Computed values

formula & symmetry & case & theory & remark & result & expt. \\
\hline
N$_{2}$OTaY(010) surface & #26 & 18.4 Å thick & vdW-DF3-opt2 & - & calculated band gap E$_{g}$ 2.27 eV & bulk N2OTaY (alloy, Pnma): band gap 2.1 eV (diffuse reflectance) \\
Co$_{3}$Ge$_{3}$Ti$_{2}$W & #38 & - & r²SCAN & - & density of electronic states g(E) within roughly 0.4 eV on either side of the Fermi level 0.638 states/eV per atom; near-E$_{F}$ spin polarization -4.56 %; largest atomic spin magnetic moment 0.951 Bohr magnetons & - \\
Fr$_{4}$IrO$_{4}$ & #12 & neutral point defect V$_{Fr}$ (4-fold site), simulation box of 36 atoms & r²SCAN & not the ground state & mean radial shift ⟨Δr⟩ of the defect's first neighbours (negative if inward) 0.152 Å; displacement d$_{max}$ of the most displaced host atom 0.327 Å & - \\
PdPt$_{2}$Ti$_{2}$ & #127 & neutral point defect H$_{i}$, 30-atom cell, chemical potentials of the pure elements & HSE & doubtful: it includes the strain energy of another functional's geometry & ΔE$_{f}$ 0.21 eV & - \\
B$_{2}$GeNb$_{4}$Sn & #187 & - & PET-OMat-S (machine-learned potential) & - & bulk elastic modulus 155 GPa & - \\
Mo$_{4}$W$_{5}$(100) surface & #12 & 9.4 Å thick & HSE & - & calculated band gap E$_{g}$ 0.00 eV & - \\
BaInO$_{5}$Ta & #15 & neutral point defect V$_{Ba}$, simulation box of 32 atoms & r²SCAN & - & net magnetic moment of the simulation cell (spin only) 2 Bohr magnetons; largest atomic spin magnetic moment 0.495 Bohr magnetons & - \\
Hf4GaGeC2 & P-6m2 & - & HSE & - & density of electronic states g(E) within roughly 0.2 eV on either side of the Fermi level 0.273 states/eV per atom & - \\
BaGa$_{2}$Pt & #166 & point defect Y$_{Ba}$, 1 out of 8 & GGA-PBEsol & - & energy of substitution 0.14 eV & - \\
IrNb$_{5}$Rh$_{4}$(101) surface & #123 & 5.6 Å thick & GGA-PBEsol & - & γ$_{surf}$ 2.81 J m⁻² & - \\
V6WMo & P4/mmm & neutral V vacancy (site 2 of 3), 32-atom cell, from the pure elements & r2SCAN+SOC & doubtful: it includes the strain energy of another functional's geometry & ΔE$_{f}$ 3.04 eV & - \\
Ir$_{5}$NbV$_{2}$ & #38 & - & r²SCAN & - & volumetric mass density 16.80 g/cc; avg. NN distance r$_{NN}$ 2.682 Å; lattice constant a 4.405 Å; unit-cell edge length b 5.492 Å; c-axis lattice parameter 9.444 Å; mean separation ⟨d⟩ between vanadium and its 12 closest neighbors 2.720 Å & - \\
TbTl$_{3}$ & #221 & - & PET-OMat-S (machine-learned potential) & not the ground state & volume per atom 27.3 Å³/atom & volume 25.61 Å³/atom (diffraction) \\
alpha-ZrI2 & P21/m & - & r2SCAN+D3(BJ) & - & volume per atom 32.2 Å³/atom & volume 31.61 Å³/atom (diffraction) \\
PV$_{3}$ & #82 & - & r²SCAN & - & volume per atom 12.7 Å³/atom & - \\
Ag$_{3}$As$_{2}$Cs$_{3}$ & #166 & - & DFT-LDA & - & volume per atom 30.0 Å³/atom & - \\
AgAu(001) surface & #51 & 10.0 Å thick & GGA-PBEsol & - & γ$_{surf}$ 1.03 J m⁻² & - \\
Cu$_{5}$Pt$_{2}$Zn & #55 & point defect Ga$_{Cu}$ (site 3 of 3), 1 out of 20 & vdW-DF2 & - & density of electronic states g(E) within roughly 0.4 eV on either side of the Fermi level 0.217 states/eV per atom & - \\
Zr4NbC4 & I4/m & (001) surface, 9.3 Å film & r2SCAN+SOC & - & work function φ 3.42 eV & - \\
CSb$_{2}$Y$_{4}$ & #69 & - & HSEsol+SOC & - & density of electronic states g(E) within roughly 0.4 eV on either side of the Fermi level 0.634 states/eV per atom & - \\
FeLiNbSn(110) surface & #216 & 4.3 Å thick & r²SCAN & - & avg. NN distance r$_{NN}$ 2.705 Å; vertical distance between the film's topmost and bottommost nuclei 4.748 Å; smallest interatomic separation 2.558 Å & - \\
B$_{4}$Mg & #62 & point defect Ru$_{Mg}$, 1 out of 8 & HSE & doubtful: the moment doesn't fit the electron count, so bands are partly filled on this k-mesh & calculated highest occupied to lowest unoccupied eigenvalue gap 0.000 eV; net magnetic moment of the simulation cell (spin only) 1.5 Bohr magnetons; largest atomic spin magnetic moment 0.844 Bohr magnetons & - \\
AgAuCsRbSSe & #1 & - & HSE & doubtful: the cells may differ in a second way, such as a distortion that only some of them made, so their differences needn't come from the stated change & calculated band gap E$_{g}$ 2.67 eV & - \\
InNi$_{2}$SbTiZr & #43 & - & HSE & - & ΔH$_{f}$ -0.64 eV per atom & - \\